First-principles data

Calculations on D019 Fe<sub>3</sub>Sn (+1.8% shear strain between [11-20] and [0001]) with DFT-HSE06 yield a theoretical energy band gap of 0.0 eV.
Calculations on TaAuZn<sub>4</sub> in P6/mmm with DFT-HSE06 yield a theoretical energy band gap of 0.0 eV.
Calculations on NaBiTi<sub>2</sub>O<sub>6</sub> (sodium bismuth titanate) in R3 (on the lattice of NaBiHf2O6) with HSE03+SOC (remark: doubtful) yield a theoretical energy band gap of 3.8 eV. As measured, unstrained Bi0.5Na0.5TiO3 (rhombohedral perovskite, R3c) has a band gap of 3.3 eV.
With HSEsol, we obtain for Al<sub>2</sub>Ga<sub>2</sub>SiO<sub>8</sub> in C2/m a theoretical energy band gap of 5.3 eV.